DFT-r2SCAN predicts that TiMoN<sub>2</sub> (P6<sub>3</sub>/mmc, hexagonal) has a formation energy of -1.1 eV/atom. DFT-PBE gives Pd<sub>8</sub>PI (P-4, tetragonal) a lowest optical phonon at the zone centre (negative if imaginary) of 53.37 cm⁻¹. DFT-PBEsol gives ordered Ti<sub>0.5</sub>Zr<sub>0.5</sub>O<sub>2</sub> (R-3m, rhombohedral) (pressure: 6 GPa) a change in volume of -2.174 %. DFT-PBEsol gives Ca3SiS (P3m1) (at 2 GPa) a lattice constant a of 4.523 Å, a density of 2.362 g/cm³, a mean distance to the nearest neighbour of 2.850 Å and a mean distance from the Ca site to its first shell of neighbours of 3.090 Å. r²SCAN+rVV10 predicts that WMo3O12 (Pm) (remark: doubtful: it includes the strain energy of another functional's geometry) has a formation energy of -2.2 eV/atom. DFT-PBE gives CaPbHfTiO<sub>6</sub> (P-42c, tetragonal) a density of 7.381 g/cm³, a mean distance to the nearest neighbour of 2.114 Å, a lattice constant a of 5.598 Å and a lattice constant c of 8.179 Å. r²SCAN+D3(BJ) predicts that scheelite-type ThGeO<sub>4</sub> (remark: without LO-TO splitting) has a highest zone-center phonon frequency of 780 cm-1. PET-OMat-S (machine-learned potential) gives NaTl-type LiGa (remark: without LO-TO splitting) a highest zone-center phonon frequency of 348 cm-1. GW (G0W0 from PBE) gives ordered Al<sub>0.75</sub>Ga<sub>0.25</sub>Sb (P-43m, cubic) (pressure: 6 GPa) a computed band gap of 1.2 eV. DFT-PBEsol predicts that Ag<sub>2</sub>LiCl<sub>2</sub>Br (P3m1, trigonal) has a mean electron effective mass of 0.29 m_e. DFT-r2SCAN gives γ-TiCu (P4/nmm) (+0.75% uniaxial strain along [110]) a lattice constant a of 3.117 Å, a lattice constant c of 5.848 Å, a density of 6.514 g/cm³, a mean distance to the nearest neighbour of 2.580 Å, a shortest distance from Ti to its first shell of neighbours of 2.622 Å and a longest distance from Ti to its first shell of neighbours of 3.140 Å. Experimentally, unstrained TiCu (B11, P4/nmm) has a = 3.12, c = 5.92 Å. Experimentally, unstrained TiCu (amorphous) has a density of 6.25 g/cm³. DFT-PBEsol predicts that BaZnSeTe (R3m) has a density of 5.836 g/cm³, a mean distance to the nearest neighbour of 2.925 Å, a lattice constant a of 4.365 Å, a lattice constant c of 21.17 Å and a mean distance from the Ba site to its 6 nearest neighbours of 3.319 Å. MACE-MPA-0 (machine-learned potential) gives Ta<sub>4</sub>RuS<sub>8</sub> (P-3m1, trigonal) (remark: doubtful: it includes the strain energy of another functional's geometry) a formation energy of -0.9 eV/atom. DFT-PBEsol gives NbVTi<sub>2</sub>Si<sub>4</sub> (Pmmm, orthorhombic) a density of states within about 0.2 eV of the Fermi level of 0.574 states/eV per atom. GLLB-SC gives a sheet of GeS (-1.2% biaxial strain in its plane) a hole mass (harmonic mean over directions) of 0.712 m_e. revPBE+D3(BJ) gives In5N2Sb3 (I-4m2) (+1.6% biaxial strain in the (001) plane) a computed band gap of 0.0 eV. DFT-r2SCAN gives SiO<sub>2</sub> (P6<sub>4</sub>22, hexagonal) (+4.5% axial strain in the [1-100] direction) a computed smallest direct gap of 6.478 eV. In the lab, unstrained SiO2 (P42/mnm) shows an optical gap of 8.75 eV (single crystal, 290 K, optical absorption threshold). DFT-PBEsol predicts that ordered Cd<sub>0.5</sub>Hg<sub>0.5</sub>Se (P-4m2, tetragonal) ((001) biaxial strain, ε<sub>∥</sub> = +1%, ε<sub>⊥</sub> = 0) has a lowest optical phonon at the zone centre (negative if imaginary) of 29.28 cm⁻¹. WC predicts that α-Sn (Fd-3m, cubic) has a density of states within about 0.2 eV of the Fermi level of 0.061 states/eV per atom, a shear modulus (Hill average) of 22.01 GPa, a Young's modulus (Hill average) of 56.35 GPa, an elastic constant C11 of 63.44 GPa, an elastic constant C12 of 32.25 GPa and an elastic constant C44 of 27.73 GPa. As measured, Sn (Fd-3m) has a C11 of 69 GPa (gray tin, 300 K), a C12 of 29.3 GPa (gray tin) and a C44 of 36.2 GPa (inelastic neutron scattering). As measured, Sn (I41/amd) has a Young's modulus of 45 GPa (approximate). As measured, Sn (tetragonal, I41/amd) has a shear modulus of 18 GPa (298 K). LAK gives TiTaN<sub>2</sub> (P4/mmm, tetragonal) (remark: doubtful: it includes the strain energy of another functional's geometry) a formation energy of -1.4 eV/atom. DFT-r2SCAN gives InZnSiN<sub>3</sub> (Cc, monoclinic) a hole mass (harmonic mean over directions) of 0.812 m_e. LAK gives HfRhSi (P-62m) a computed band gap of 0.0 eV. PBE+D3(BJ) gives NaSbTe<sub>2</sub> (R-3m, rhombohedral) (remark: doubtful; without LO-TO splitting) a highest zone-center phonon frequency of 280 cm-1. PBE+D3(BJ) predicts that Bi<sub>2</sub>O<sub>3</sub> (P-3m1, trigonal) has a computed band gap of 1.0 eV. Measurements on Bi2O3 (P21/c) find a band gap of 2.8 eV (approximate). DFT-PBEsol predicts that MgZnO2 (P3m1) (P3m1 order with 17% unlike pairs) has a formation energy of -2.1 eV/atom. PET-MAD-S 1.6+D3(BJ) (machine-learned potential) predicts that Mo2SSe2Te (P3m1) (+1.5% biaxial strain in the (0001) plane) has a volume of 22 Å³/atom. DFT-r2SCAN predicts that NaLaHf<sub>2</sub>O<sub>6</sub> (I-42m, tetragonal) (-2% (110) biaxial strain) has a strain normal to the (110) plane of 1.218 %. DFT-PBE gives InAlO<sub>3</sub> (P6<sub>3</sub>/mmc, hexagonal) (remark: without LO-TO splitting) a highest zone-center phonon frequency of 738 cm-1. DFT-PBEsol gives La<sub>2</sub>WO<sub>6</sub> (Ccce, orthorhombic) a formation energy of -3.1 eV/atom. When La2WO6 (phase not stated) is measured, the formation enthalpy is -2807 kJ/mol, or -3.233 eV/atom. DFT-PBEsol predicts that Sn<sub>6</sub>C<sub>5</sub> (C2/m, monoclinic) (shear strain of +2.25% between the [010] and [001] directions) has a computed band gap of 0.0 eV. DFT-r2SCAN predicts that Mg2ZnO3 (P-3m1) (-1.2% biaxial strain in the (0001) plane) has a computed smallest direct gap of 3.870 eV. DFT-PBE predicts that YSc2InN4 (P2/m) has a hole mass (harmonic mean over directions) of 0.405 m_e, a shear modulus (Hill average) of 115.9 GPa, a Young's modulus (Hill average) of 285.0 GPa, a Poisson's ratio (Hill average) of 0.229 and a longitudinal speed of sound in a polycrystal of 7.605 km/s.